Simulation summary

| formula | space group | system | theory | remark | result | experiment |
|---|---|---|---|---|---|---|
| ZrTi2N3 | P-3m1 | P-3m1-ordered, unlike-pair fraction 17% | vdW-DF-cx | - | volume 10.3 Å3/atom | - |
| HfTa2Nb2N5 | I4mm | under biaxial strain of +1.6% in the (001) plane | GGA-PBEsol | - | ε_⊥ (normal to the (001) plane) -0.790 % | - |
| chalcopyrite AgGaS2 | I-42d | -2% biaxial strain in the (001) plane | PET-OMAD-S+D3(BJ) (machine-learned potential) | - | E_strain 3.519 meV/atom; average of the two in-plane principal stresses (tension taken as positive) -1.381 GPa | - |
| PtSSe | - | 2D sheet | SevenNet-0 (machine-learned potential) | - | mean 2D Young's modulus 27.20 N/m | - |
| WSiC2 | P3m1 | P3m1-ordered, unlike-pair fraction 25% | r²SCAN | - | crystal density 8.467 g/cm³; average nearest-neighbor distance ⟨d_NN⟩ 1.934 angstrom; lattice constant a 3.106 angstrom; c 22.15 angstrom | - |
| Ga2Ru | P4/mmm | - | SevenNet-l3i5 (machine-learned potential) | without LO-TO splitting | top zone-centre optical mode 288 cm-1 | - |
| Pd3Si2 | P-6m2 | - | GGA-PBEsol | - | ΔH_f -0.43 eV atom⁻¹ | - |
| Ga5Al2P2As5 | R3m | +1.5% uniaxial strain along [1-100] | PET-MAD-S 1.6+D3(BJ) (machine-learned potential) | - | volume 21.9 Å3/atom | - |
| Sr2ZrSnO6 | Fm-3m | - | GGA-PBE | - | volume 14.4 Å3/atom | - |
| rhombohedral Bi2Se3 | - | - | GFN1-xTB (tight binding) | - | volume 25.7 Å3/atom | volume = 28.38 Å³/atom (diffraction) |
| Li16Nb2N8O | R-3 | under biaxial strain of +0.8% in the (0001) plane | GGA-PBE | - | ε_⊥ (normal to the (0001) plane) -0.639 % | - |
| CoGe3 | P42/mnm | - | GGA-PBEsol | doubtful: it includes the strain energy of another functional's geometry | ΔH_f 0.05 eV atom⁻¹ | - |
| SnSi6C7 | R3m | - | GGA-PBEsol | - | hole effective mass m_h* harmonically averaged over directions 0.567 m0 | - |
| hexagonal CdSe | - | wurtzite-type initial configuration | r²SCAN | - | lattice constant a 4.343 angstrom; c 7.084 angstrom; crystal density 5.492 g/cm³; average nearest-neighbor distance ⟨d_NN⟩ 2.657 angstrom; shortest interatomic distance involving Cd 2.657 angstrom | a = 4.3, c = 7.002 Å (wurtzite), density = 5.68 g/cm³ (hexagonal, single crystal, 293 K) |
| Ta2NbGe3 | P-3m1 | - | rSCAN | - | ΔH_f 0.00 eV atom⁻¹ | - |
| Mg2SiO4 | Fd-3m | - | AM05 | - | calculated direct band gap 4.861 eV | Mg2SiO4 (forsterite, Pnma): band gap = 8.7 eV (300 K, normal-incidence specular reflectance) |
| Ir | - | - | GGA-PBEsol | - | crystal density 22.65 g/cm³; average nearest-neighbor distance ⟨d_NN⟩ 2.711 angstrom; lattice constant a 3.834 angstrom; ⟨d_NN⟩ (Ir site, 12-fold coordination) 2.711 angstrom | density = 22.56 g/cm³ (at STP), a = 3.839 Å (293 K) |
| In6TeS2Se3 | - | 2D sheet | HSE06@PBE | - | calculated direct band gap 2.209 eV | - |
| Fe3Co3Ni4 | P4mm | - | MACE-MPA-0 (machine-learned potential) | - | second-order elastic constant C44 128.8 GPa | - |
| La2TaSbO8 | Cm | under biaxial strain of -1% in the (010) plane | PET-OMAD-S+D3(BJ) (machine-learned potential) | - | volume 13.6 Å3/atom | - |
| CuPt-ordered InAlP2 | R3m | +2.25% [11-20] uniaxial strain | rev-vdW-DF2 | - | volume 23.7 Å3/atom | - |
| CdSnO2 | Pm | - | r2SCAN+rVV10 | - | calculated bandgap 0.66 eV | - |
| Ni7Si4 | P-6m2 | under biaxial strain of +1% in the (0001) plane | LDA | - | near-Fermi-level density of states (DOS, window half-width ≈ 0.4 eV) 0.476 states/eV per atom; E_strain 3.516 meV/atom; average of the two in-plane principal stresses (tension taken as positive) 5.007 GPa | - |
| alpha-Ge3N4 | - | - | PET-MAD-S 1.6 (machine-learned potential) | - | volume 12.4 Å3/atom | - |
| CsCl-type RuAl | - | under biaxial strain of +1.2% in the (001) plane | GGA-PBE | without LO-TO splitting | top zone-centre optical mode 299 cm-1 | - |
| Au2Bi | Fd-3m | at 1 GPa | rVV10 | - | calculated bandgap 0.00 eV | Au2Bi (Fd-3m) at ambient pressure: band gap = 0 eV (a metal, no gap) |
| Li2ClF | P4/mmm | - | PBE+D3(BJ) | - | volume 12.6 Å3/atom | - |
| seifertite (SiO2) | - | - | r2SCANh | - | calculated bandgap 7.56 eV | SiO2 (amorphous, fused silica): band gap = 9.0 eV (298 K) |
| CuPt-ordered GaAlAs2 | R3m | - | GLLB-SC | - | average electron effective mass 0.07 m0 | - |
| SnGeSi4 | P3m1 | -0.75% [1-100] uniaxial strain | HSE | doubtful: the step to a band edge, which was taken from another method's bands, may not hold here | calculated bandgap 0.64 eV | - |
| CrSb | Pnma | 10 GPa | GGA-PBE | - | net magnetic moment μ 1.26 μB per atom | - |
| Se | P3121 | 1.5 GPa | PBE+D3(BJ) | without LO-TO splitting | top zone-centre optical mode 201 cm-1 | Se (trigonal, P3121) at ambient pressure: highest zone-centre phonon = 237 cm⁻¹ (A1 mode, Raman scattering) |